Calculated properties

r2SCAN0 run on rhombohedral AlScO3(11-20) (R3c), slab thickness = 5.1 Å finished: calculated band gap E_g = 6.62 eV
GGA-PBE run on trigonal AlNbHfC(10-10) (P-3m1), slab thickness = 8.3 Å finished: mean density of states in a window of roughly ±0.2 eV centred on E_F = 0.623 states/eV per atom
GGA-PBEsol run on B2 RuSi, neutral vacant silicon site, cell size N_atoms = 32 (remark: doubtful) finished: mean density of states in a window of roughly ±0.4 eV centred on E_F = 0.281 states/eV per atom
GGA-PBEsol run on α-Rh2O3 finished: V/N = 10.5 Å³ per atom
HSE06@PBE run on Zn5SeTe4 (I-4) finished: calculated band gap E_g = 2.15 eV
GGA-PBE run on trigonal Al2NP(11-20) (P3m1), slab thickness = 5.2 Å finished: IP = 5.36 eV
GGA-PBE run on rhombohedral RuLa2CaO6 (R-3) finished: calculated widest DOS gap near the Fermi level E_F = 1.708 eV, calculated E_LUMO − E_HOMO = 0.232 eV
HSE03 run on tetragonal SnSrN2(100) (P4/nmm), slab thickness = 6.0 Å finished: calculated band gap E_g = 0.22 eV
PET-OMat-S (machine-learned potential) run on SnSi4C5 (P3m1), neutral Si vacancy (site 3 of 4), 30-atom cell, from the pure elements finished: formation energy = 7.13 eV
GGA-PBEsol run on tetragonal Ga3Co2Ir (P4/mmm), neutral vacant iridium site, cell size N_atoms = 24 finished: avg. 1NN radial relaxation around the defect (+ outward, − inward) = -0.034 Å, maximum host-atom displacement = 0.070 Å
r2SCAN+D4 run on monoclinic CaH4CdO4 (P2/m), two-dimensional structure, 3-layer finished: IP = 4.85 eV
GGA-PBEsol run on Nb2CP MAX phase, neutral vacant niobium site, 32-atom cell, chemical potentials of the pure elements finished: formation energy = 3.95 eV
GGA-PBEsol run on monoclinic SiGe2N4(010) (P2_1/m), slab thickness = 6.0 Å finished: mean NN distance = 1.726 Å, film thickness measured between the outermost atomic centers = 5.090 Å, separation of the closest pair of atoms = 1.627 Å
PET-MAD-S 1.6 (machine-learned potential) run on rhombohedral PtPdTe2 (R3m) finished: G_VRH = 19.64 GPa, Hill-averaged Young's modulus = 52.20 GPa, elastic constant C11 = 108.0 GPa, elastic constant C12 = 71.51 GPa, elastic constant C13 = 28.88 GPa, elastic constant C33 = 48.10 GPa
GGA-PBEsol run on tetragonal Ni2FeBe (P4/mmm) (remark: doubtful: it includes the strain energy of another functional's geometry) finished: formation energy from the elements = -0.25 eV/atom
vdW-DF-C09 run on o-RuZrP(010), slab thickness = 7.7 Å finished: mean density of states in a window of roughly ±0.2 eV centred on E_F = 0.701 states/eV per atom
PBE+D3 run on orthorhombic BiSrBa(010) (Imm2), slab thickness = 10.4 Å finished: WF = 2.33 eV
GGA-PBE run on hexagonal La2ZnP2Te (P-6m2) finished: V/N = 33.6 Å³ per atom
DFT-LDA run on TlGaAlP3 (Imm2), (010) surface, 6.0 Å film finished: IP = 5.28 eV
GGA-PBEsol run on ZrTiPTe2, two-dimensional structure finished: a = 3.686 Å, geometric thickness (center to center of the outermost atoms) = 6.458 Å
GGA-PBEsol run on hexagonal WS2 (P6_3/mmc), bismuth-on-sulfur substitution, 1/16 substitution (remark: doubtful: it includes the strain energy of another functional's geometry) finished: substitution energy E_sub = 3.19 eV
WC run on cubic TiZrSr2O6 (Fm-3m) finished: calculated band gap E_g = 2.49 eV
MS2 run on trigonal Te(0001), slab thickness = 5.9 Å finished: calculated band gap E_g = 0.48 eV; vs experiment: bulk Te (P3121): band gap = 0.33 eV (298 K)
DFT-LDA run on orthorhombic TiSiO4(010) (Cmmm), slab thickness = 6.2 Å finished: IP = 8.04 eV
SCAN run on tetragonal TiHfN2(100) (P4/nmm), slab thickness = 7.8 Å finished: WF = 3.58 eV
GGA-PBE run on SnSi4C3Ge2 (Cm), neutral C vacancy (site 1 of 3), 30-atom cell finished: mean density of states in a window of roughly ±0.4 eV centred on E_F = 0.199 states/eV per atom
GGA-PBEsol run on cubic Co2MgS4 (Fd-3m), iodine-on-sulfur substitution, 1/16 substitution (remark: doubtful) finished: net spin magnetization integrated over the cell = 0.194 Bohr magnetons, maximum local spin moment = 0.043 Bohr magnetons
GGA-PBEsol run on TiGeO4 (Pmn21), (100) surface, 7.3 Å film finished: IP = 6.11 eV
r²SCAN run on orthorhombic CrSBr (Pmmn) finished: maximum local spin moment = 3.051 Bohr magnetons; vs experiment: ordered moment = 3.09 μB (for Cr, at 1.8 K, by neutron diffraction, on a powder)
BLYP run on corundum-type Ti2O3 (remark: doubtful: it includes the strain energy of another functional's geometry) finished: formation energy from the elements = -3.09 eV/atom; vs experiment: formation enthalpy = -1521 kJ/mol (trigonal, 298 K)
GGA-PBEsol run on monoclinic AlGa2In2P5 (Cm) finished: V/N = 22.1 Å³ per atom
GGA-PBE run on tetragonal ZnCuNiTi (P4mm), iron-on-nickel substitution, 25% Fe substitution finished: a = 3.012 Å, unit-cell edge length c = 5.914 Å, average of the 14 shortest interatomic distances from the doping site = 2.743 Å, relative change in volume per atom = -0.724 %